| Crystal | Space group | System | Functional | Remark | Result | experimental value |
|---|---|---|---|---|---|---|
| PtRuMn2As2 | Pmn21 | on the lattice of Mn2RuPtP2 | DFT-r2SCAN | - | average DOS within approximately ±0.4 eV of the Fermi level 0.318 states/eV per atom; spin polarization P close to the Fermi level -12.10 %; highest spin moment of any atom 3.337 Bohr magnetons | - |
| Ni3PtGe4 | P21/m | - | WC | - | average DOS within approximately ±0.4 eV of the Fermi level 0.342 states/eV per atom | - |
| Cu3Co4 | P3m1 | +3% shear strain between [1-100] and [11-20] | DFT-PBEsol | - | average DOS within approximately ±0.4 eV of the Fermi level 0.803 states/eV per atom; spin polarization P close to the Fermi level -49.31 %; highest spin moment of any atom 1.639 Bohr magnetons; energy relative to the unstrained structure 2.209 meV atom⁻¹; shear stress τ 2.373 GPa | - |
| Zr2HfSiSe8 | R3m | at 4 GPa | DFT-PBEsol | - | average DOS within approximately ±0.4 eV of the Fermi level 0.423 states/eV per atom | - |
| Fe2BaS3 | Cmcm | +1.5% shear strain between [100] and [001] | DFT-PBEsol | - | average DOS within approximately ±0.4 eV of the Fermi level 0.607 states/eV per atom; energy relative to the unstrained structure 0.595 meV atom⁻¹; shear stress τ 0.671 GPa | - |
| Co9MoTaTi | P4mm | - | DFT-PBE | - | average DOS within approximately ±0.4 eV of the Fermi level 1.005 states/eV per atom | - |
| FeGe2 | Fmmm | -2% biaxial strain in the (001) plane | DFT-PBE | - | average DOS within approximately ±0.4 eV of the Fermi level 0.514 states/eV per atom; highest spin moment of any atom 1.190 Bohr magnetons | unstrained FeGe2 (tetragonal Al2Cu type, I4/mcm): ordered moment 1.2 μB (for Fe) |
| Sb3AlB2P6 | Cm | on the lattice of Ga3AlB2P6 | DFT-PBE | - | average DOS within approximately ±0.4 eV of the Fermi level 0.349 states/eV per atom | - |
| Ta3WSi8 | C2 | - | DFT-PBEsol | - | average DOS within approximately ±0.4 eV of the Fermi level 0.468 states/eV per atom | - |
| YB12 | Fm-3m | - | DFT-PBEsol | doubtful | average DOS within approximately ±0.4 eV of the Fermi level 0.075 states/eV per atom | - |
| SnSi5C3Ge3 | P3m1 | - | revTPSS | - | average DOS within approximately ±0.4 eV of the Fermi level 0.133 states/eV per atom | - |
| Ni7PtGe7Si | Cm | +1.6% biaxial strain in the (001) plane, other dimensions held | DFT-r2SCAN | - | average DOS within approximately ±0.4 eV of the Fermi level 0.321 states/eV per atom; energy relative to the unstrained structure 6.748 meV atom⁻¹; mean in-plane stress (negative in compression) 4.586 GPa | - |